{"formula": "tetragonal Sc2PdSi2", "sg": "P4/mbm", "xc": "DFT-r2SCAN", "resistivity ρ at 300 K [uOhm cm]": 47.1}
{"formula": "hexagonal Ca3AgAl3Sn2", "sg": "P-62m", "xc": "DFT-PBEsol", "resistivity ρ at 300 K [uOhm cm]": 32.5}
{"formula": "WTiSi2", "sg": "P21/m", "xc": "DFT-PBEsol", "resistivity ρ at 300 K [uOhm cm]": 90.6}
{"formula": "hexagonal TiRhP", "sg": "P-62m", "xc": "DFT-PBEsol", "remark": "doubtful", "resistivity ρ at 300 K [uOhm cm]": 115.5}
{"formula": "tetragonal SiW", "sg": "P4/nmm", "xc": "DFT-r2SCAN", "resistivity ρ at 300 K [uOhm cm]": 15.0}
{"formula": "tetragonal NbMoN", "sg": "P4/nmm", "xc": "DFT-r2SCAN", "resistivity ρ at 300 K [uOhm cm]": 14.0}
{"formula": "hexagonal PdRh3", "sg": "P-6m2", "xc": "DFT-r2SCAN", "resistivity ρ at 300 K [uOhm cm]": 16.6}
{"formula": "TaNbN2", "sg": "Pmc21", "xc": "DFT-PBEsol", "remark": "doubtful", "resistivity ρ at 300 K [uOhm cm]": 130.5}
{"formula": "rhombohedral MgLaCuAu", "sg": "R3m", "case": "on the lattice of MgLaPtAu", "xc": "DFT-r2SCAN", "resistivity ρ at 300 K [uOhm cm]": 26.5}
{"formula": "orthorhombic Mo3Cu", "sg": "Immm", "xc": "DFT-r2SCAN", "resistivity ρ at 300 K [uOhm cm]": 25.4}
{"formula": "TiVB4", "sg": "P6/mmm", "xc": "DFT-r2SCAN", "resistivity ρ at 300 K [uOhm cm]": 8.0}
{"formula": "MgPt2Si2", "sg": "C2/m", "xc": "DFT-r2SCAN", "resistivity ρ at 300 K [uOhm cm]": 23.4}
{"formula": "HfTiSi", "sg": "Ima2", "xc": "DFT-r2SCAN", "resistivity ρ at 300 K [uOhm cm]": 25.8}
{"formula": "hexagonal NbNiSi", "sg": "P-62m", "xc": "DFT-r2SCAN", "resistivity ρ at 300 K [uOhm cm]": 121.6}
{"formula": "orthorhombic CaLaPdZn", "sg": "Amm2", "xc": "DFT-r2SCAN", "resistivity ρ at 300 K [uOhm cm]": 66.4}
{"formula": "tetragonal BaRhGeSi2", "sg": "I4mm", "xc": "DFT-r2SCAN", "resistivity ρ at 300 K [uOhm cm]": 37.6}
{"formula": "tetragonal WTaMoRu", "sg": "P4mm", "case": "on the lattice of TiTaMoRu", "xc": "DFT-PBEsol", "resistivity ρ at 300 K [uOhm cm]": 48.4}
{"formula": "orthorhombic TiMoN2", "sg": "Pmmn", "xc": "DFT-r2SCAN", "resistivity ρ at 300 K [uOhm cm]": 26.5}
{"formula": "Lu2S", "sg": "P63mc", "xc": "DFT-PBEsol", "resistivity ρ at 300 K [uOhm cm]": 108.4}
{"formula": "TaMo3N4", "sg": "P-3m1", "xc": "DFT-r2SCAN", "remark": "doubtful", "resistivity ρ at 300 K [uOhm cm]": 19.9}
{"formula": "orthorhombic Mg6ZnSn", "sg": "Amm2", "xc": "DFT-r2SCAN", "resistivity ρ at 300 K [uOhm cm]": 17.2}
{"formula": "trigonal SrMgAu2Ga2", "sg": "P-3m1", "xc": "DFT-PBEsol", "resistivity ρ at 300 K [uOhm cm]": 15.1}
{"formula": "tetragonal ZrTi2CuO", "sg": "I4/mcm", "xc": "DFT-PBEsol", "resistivity ρ at 300 K [uOhm cm]": 68.7}
{"formula": "LaGa2Si2", "sg": "P-3m1", "xc": "DFT-PBEsol", "resistivity ρ at 300 K [uOhm cm]": 35.0}
{"formula": "tetragonal TiAgZnIn", "sg": "P4mm", "xc": "DFT-r2SCAN", "resistivity ρ at 300 K [uOhm cm]": 21.6}
{"formula": "fcc iridium", "measured": "resistivity 4.7 μΩ cm (polycrystal, 273 K, handbook value)", "xc": "DFT-r2SCAN", "resistivity ρ at 300 K [uOhm cm]": 4.7}
{"formula": "orthorhombic TaMo", "sg": "Imma", "xc": "DFT-PBEsol", "resistivity ρ at 300 K [uOhm cm]": 5.9}
{"formula": "monoclinic TaNb3", "sg": "P2/m", "case": "on the lattice of TaMo3", "xc": "DFT-PBEsol", "resistivity ρ at 300 K [uOhm cm]": 13.3}
{"formula": "cubic tantalum monocarbide", "case": "+0.8% biaxial strain in the (110) plane", "measured": "unstrained TaC (Fm-3m): resistivity 25 μΩ cm (295 K, handbook value)", "xc": "DFT-PBEsol", "resistivity ρ at 300 K [uOhm cm]": 16.1}
{"formula": "tetragonal Nb3Ru", "sg": "P4/mmm", "xc": "DFT-PBEsol", "resistivity ρ at 300 K [uOhm cm]": 8.5}
{"formula": "tetragonal CaRhSiN", "sg": "P4/nmm", "xc": "DFT-PBEsol", "resistivity ρ at 300 K [uOhm cm]": 42.7}
{"formula": "rhombohedral Sc2SbS", "sg": "R3m", "xc": "DFT-PBEsol", "resistivity ρ at 300 K [uOhm cm]": 78.6}